First-principles data

| crystal | symmetry | system | theory | remark | result | lab value |
|---|---|---|---|---|---|---|
| In2TeSe4 | C2/m | - | HSE | - | calculated band gap 1.34 eV | - |
| CdInSbTe | R3m, No. 160 | (11-20) slab | RPBE | on (11−20), C next to In, O to Cd and Sb | Ea(CO₂(g) dissociative adsorption, RPBE) 2.159 eV; CO₂ dissociation TS energy (RPBE) 2.16 eV | - |
| InAl3As4 | P-43m | - | HSE | - | calculated Eg^dir 2.17 eV; calculated E_gap with SO coupling 2.04 eV | - |
| InSiSe3 | P-31m | - | HSE06+D3 | - | average volume per atom 23.6 Å³/atom | - |
| inverse spinel Zn2SnO4 | Imma | - | r²SCAN+rVV10 | - | modulus of elasticity in shear 65 GPa; elastic modulus (E) 173 GPa | - |
| NiSn₂ | Pnnm, No. 58 | - | r²SCAN | - | B0 77 GPa | - |
| Ag₂PbP₂O₇ | P-1, No. 2 | - | HSE | - | calculated band gap 4.00 eV | - |
| W₂Si | Fddd, No. 70 | - | r²SCAN | - | calculated density 15.23 g/cc; energy relative to competing phases 1 meV atom⁻¹; cohesive energy 7.03 eV per atom; DOS at the Fermi level 0.39 per eV per atom | - |
| Sm₂CuIn₃ | P3m1, No. 156 | - | r²SCAN | 4f moments left out | net magnetization 0.00 μB/atom | - |
| PdPS | Pbcn | - | r²SCAN+rVV10 | - | calculated density 5.18 g/cc; energy relative to competing phases -60 meV atom⁻¹; cohesive energy 4.20 eV per atom | density 5.23 g/cm³ (PdPS type, 298 K, X-ray density) |
| Mg₄In | I4/m, No. 87 | (121) slab | r²SCAN | - | molecular NH₃ adsorption energy (DFT, r2SCAN) -0.65 eV | - |
| RbIrS₂ | R-3m, No. 166 | - | DD-r²SCANH with spin-orbit coupling | - | smallest vertical gap relative to the band gap Eg, both from DD-r2SCANH 0.17 eV | - |
| Gd₂Ge₂O₇ | P1, No. 1 | - | r²SCAN | - | average volume per atom 13.0 Å³/atom | volume 13.02 Å³/atom (diffraction) |
| Ba₁₁Sr₄PdO₁₆ | I4/mmm, No. 139 | - | r²SCAN0 | - | average volume per atom 19.4 Å³/atom | - |
| Ni₇PdSi₈ | P-1, No. 2 | (20-1) slab, spin polarization neglected | r²SCAN | - | surface energy per unit area 1.79 J/m^2 | - |
| YInSe₂ | R-3m, No. 166 | - | HSE | - | calculated band gap 1.17 eV | - |
| Ta8Mn | I4/mmm | - | r²SCAN | - | average volume per atom 17.5 Å³/atom | - |
| Nb₂Cr₂C₃ | C2/m, No. 12 | (31-1) slab | r²SCAN | on (31−1), O next to Nb, H to Cr and Nb | r2SCAN H₂O* dissociation barrier 0.61 eV; r2SCAN final-state (FS) energy of H₂O split into neighbouring adsorbates -1.48 eV; r2SCAN TS energy for H₂O dissociation relative to the gas-phase molecule and clean surface -0.154 eV | - |
| Cu₁₉Sn₁₆ | P1, No. 1 | - | RPBE | +0.55 eV and +0.96 eV on other faces | O adsorption energy (RPBE) 0.64 eV | - |
| Sc₃ZrO | Cm, No. 8 | - | r²SCAN+rVV10 | 43% if the elements aren't told apart | relative area of the most exposed facet family in the Wulff construction 23 % | - |
| Li4Ni3Sn3Sb2O16 | Cm | - | r²SCAN+U | - | calculated density 5.72 g/cc; energy relative to competing phases 31 meV atom⁻¹ | - |
| ScAl₂Ge₂ | P-3m1, No. 164 | - | r²SCAN | - | B0 81 GPa | - |
| Hf₂N₂S | P-3m1, No. 164 | (0001) slab | r²SCAN | - | IP 6.77 eV | - |
| Sc2PtSi3 | Fmmm | - | r²SCAN | - | calculated density 5.89 g/cc; energy relative to competing phases 20 meV atom⁻¹; cohesive energy 5.54 eV per atom; DOS at the Fermi level 0.47 per eV per atom | - |